- BaTeSe (Ima2): r²SCAN V/N 35 A^3/atom
- monoclinic Tl2BiInO4 (P2/c): r2SCAN+rVV10 V/N 17 A^3/atom
- tetragonal NaFeO2 (I-4): r2SCAN+U V/N 14 A^3/atom; vs expt.: NaFeO2 (Pna21): volume = 13.60 Å³/atom (diffraction)
- BaOsO3 (Pm-3m): r²SCAN V/N 13 A^3/atom